Calculated properties

PbSeSnTe(11-20) surface in R3m, No. 160, 8.8 Å film by TPSS -> EA 3.58 eV
ordered In0.4Al0.6As0.8Sb0.2(11-20) surface in R3m, No. 160, 6.3 Å film by DFT (LDA) -> EA 4.90 eV
ordered Sn0.5Ge0.5(0001) surface in R-3m, No. 166, 14.1 Å film, hydrogen-capped by DFT (r2SCAN) (remark: doubtful: it includes the strain energy of another functional's geometry) -> excess energy per unit surface area vs. the bulk and free H2 molecules 0.448 J/m^2
ordered TiPtGe0.5Si0.5 in R3m, No. 160 by DFT (PBEsol) -> harmonic average of the effective mass of holes over crystal directions 0.698 m₀, Hill-averaged shear modulus G_H 68.83 GPa, Hill-averaged Young's modulus 182.3 GPa, C11 278.8 GPa, C12 127.8 GPa
NiRu(100) surface in C2/m, No. 12, 8.3 Å film by DFT (PBEsol) (remark: doubtful: it includes the strain energy of another functional's geometry) -> specific surface energy 2.66 J/m^2
ordered GaAs0.6Sb0.4(010) surface in Cm, No. 8, 4.2 Å film by PET-MAD-S 1.6 (machine-learned potential) -> specific surface energy 0.50 J/m^2
Au3CuIn2(110) surface in P4mm, No. 99, 5.0 Å film by r2SCAN+D4 (remark: doubtful) -> density of states within about 0.2 eV of the Fermi energy 0.337 states/eV per atom
Mn (manganese) in Fm-3m, No. 225 by DFT (LDA) (remark: doubtful) -> Poisson's ratio (Voigt–Reuss–Hill average) 0.309, v_L (polycrystal) 7.631 km s⁻¹, aggregate shear-wave velocity V_S 4.012 km s⁻¹, Debye temperature from elastic constants 618.0 K [measured: Mn (A12, I-43m): transverse speed of sound = 3280 m/s; Mn (I-43m): longitudinal speed of sound = 5.56 km/s (298 K), Debye temperature = 410 K (compiled low-temperature limit); Mn (α, complex cubic, I-43m): Poisson's ratio = 0.24]
CMoNTa in P-6m2, No. 187, Cl atom occupying a N lattice site (Cl_N), 1 in 8 by DFT (PBEsol) (remark: doubtful) -> substitutional energy 1.16 eV
AsGaNiPd(010) surface in Pmn21, No. 31, 11.3 Å film by DFT (r2SCAN) -> specific surface energy 1.34 J/m^2
CoIrRu2 in I4/mmm, No. 139 by DFT (PBE) -> density of states within about 0.2 eV of the Fermi energy 1.263 states/eV per atom, avg. Fermi velocity v_F 4.094 10⁵ m/s
CoCu in R-3m, No. 166 by PET-OMat-S (machine-learned potential) -> C44 57.97 GPa, Poisson's ratio (Voigt–Reuss–Hill average) 0.317, v_L (polycrystal) 5.404 km s⁻¹, aggregate shear-wave velocity V_S 2.795 km s⁻¹, Debye temperature from elastic constants 415.0 K
SnGeSi2O8 in P1 by rSCAN -> calculated bandgap 3.68 eV
HfSeTe, Cl atom occupying a Te lattice site (Cl_Te) in a sheet, 1 in 12 by DFT (PBEsol) (remark: doubtful) -> work function Φ 4.75 eV
GeHfO8TiZr in Pmmm, No. 47 by WC -> average volume per atom 11.3 A^3/atom
KNaH2 in P4/mmm by DFT (PBEsol) -> Debye temperature from elastic constants 384.2 K